DFT results

Within PBE+D3(BJ), 4Hc-TaSe$_{2}$ (remark: doubtful) is found to have a density of states within about 0.4 eV of the Fermi level of 0.651 states/eV per atom.
GeSb$_{2}$Te$_{4}$ [I$\bar{4}$m2] was studied in GGA-PBEsol, where its volume equals 31 Å³ per atom.
TiSi3C4 [P3m1] was studied in GFN1-xTB (tight binding), where its electron effective mass equals 1.38 electron masses.
Within TPSS, Ba$_{3}$SnTi$_{2}$O$_{9}$ [Amm2] is found to have a formation energy of -2.9 eV per atom.
Ga$_{2}$AlBN$_{4}$ [Cm] (external pressure of 1.5 GPa) was studied in HSE, where its calculated band gap equals 3.1 eV.
2H-CuGaO$_{2}$ [P6$_{3}$/mmc] was studied in PBE0+D4, where its calculated smallest direct gap equals 4.497 eV. As measured, CuGaO2 (Pna21) has a band gap of 1.47 eV (powder, diffuse reflectance absorption edge).
Within r²SCAN, Mg$_{8}$SnSiGe$_{2}$ [I4/mmm] is found to have a hole mass (harmonic mean over directions) of 0.200 m_e.
Within GGA-PBE, Y3Co6Sn5 [Immm] is found to have a formation energy of -0.4 eV per atom.